compound	symmetry	case	theory	remark	result	experiment
PbSi₂C₃	#44	+1.6% axial strain in the [010] direction	mBJ	-	calculated band gap 1.1 eV	-
ordered YMg₁.₅Zn₂.₅	#38	-	optB88-vdW	-	density of states N(E) averaged over approximately EF ± 0.2 eV 0.557 states/eV per atom	-
B1 zinc monoxide	-	-	PET-MAD-S 1.6 (machine-learned potential)	-	Hill shear modulus 75.55 GPa; E_VRH 198.6 GPa; elastic constant C11 248.9 GPa; elastic constant C12 142.6 GPa; elastic constant C44 95.59 GPa; Poisson's ratio from the Hill-averaged bulk and shear moduli 0.314	ZnO (P63mc): shear modulus = 47 GPa, Young's modulus = 125 GPa (polycrystal, 298 K); ZnO (wurtzite, P63mc): Poisson's ratio = 0.356 (Voigt average from measured single-crystal stiffnesses)
In₂GeSiO₇	#8	biaxial ε∥ = +0.8%, (100) plane	PBEsol	-	longest Ge–X distance (X = first-shell neighbor) 1.766 Å; strain component in the direction normal to (100) -0.870 %	-
Ge₂SbGaTe₅	#156	biaxial ε∥ = -1.2%, (0001) plane	rev-vdW-DF2	-	volume 28 Å^3/atom	-
CaAg2O2	I41/amd	-	MACE-MPA-0 (machine-learned potential)	without LO-TO splitting	highest phonon wavenumber at q = 0 (without LO–TO splitting) 544 cm^-1	-
Ir₂Si	#194	-	r²SCAN	-	volume 14 Å^3/atom	-
LaPt2GeSi	Pmm2	-	r²SCAN	-	density of states N(E) averaged over approximately EF ± 0.2 eV 0.470 states/eV per atom	-
Zr₃GeO₈	#123	-	LDA	without LO-TO splitting	highest phonon wavenumber at q = 0 (without LO–TO splitting) 693 cm^-1	-
Sr₃ZnFe₂O₆	#123	-	PBE	-	formation energy per atom -1.9 eV atom⁻¹	-
carborundum	#216	same cell size and shape as GeC	PBEsol	-	Hill shear modulus 153.7 GPa; E_VRH 320.9 GPa; elastic constant C11 278.1 GPa; elastic constant C12 36.86 GPa; elastic constant C44 180.7 GPa	unstrained SiC (3C, F-43m): C11 = 395 GPa (single crystal); unstrained SiC (F-43m): Young's modulus = 450 GPa (polycrystal, CVD, average of commercial grades); unstrained SiC (zinc blende (3C, beta), F-43m): C12 = 142 GPa (quoted earlier experiment), C44 = 256 GPa (quoted earlier experiment); unstrained SiC (β, F-43m): shear modulus = 168 GPa (single crystal, unrelaxed, resolved on {111}<110> slip system, from measured elastic constants)
Pb2TiSnO6	P4/mmm	at 9 GPa	PBE	doubtful	electron effective mass m* 0.72 m0	-
Zn₆SSe₄Te	#156	-	Stillinger-Weber (force field)	-	volume 23 Å^3/atom	-
VFeCoGe	#216	-	LDA	-	density of states N(E) averaged over approximately EF ± 0.2 eV 0.534 states/eV per atom; average Fermi velocity 1.930 10⁵ m/s; spin polarization P close to the Fermi level 75.29 %; largest local magnetic moment (spin contribution) 1.028 Bohr magnetons	-
Li₂SrNb₂O₇	#139	biaxial ε∥ = -1%, (001) plane	PBE	-	volume 12 Å^3/atom	unstrained Li2SrNb2O7 (I4/mmm): volume = 11.76 Å³/atom (diffraction)
SnSiO4	I41md	-	r²SCAN	doubtful: it includes the strain energy of another functional's geometry	formation energy per atom -2.2 eV atom⁻¹	-